NaRhO$_{2}$ (P6$_{3}$/mmc, hexagonal) was studied in r2SCAN+rVV10, where its mean atomic volume equals 10.7 Å³ per atom. Experiment gives NaRhO2 (R-3m) a volume of 10.75 Å³/atom (diffraction).
ordered Hg$_{0.2}$Cd$_{0.8}$Te (I$\bar{4}$, tetragonal) was studied in HSE06, where its mean atomic volume equals 35.3 Å³ per atom.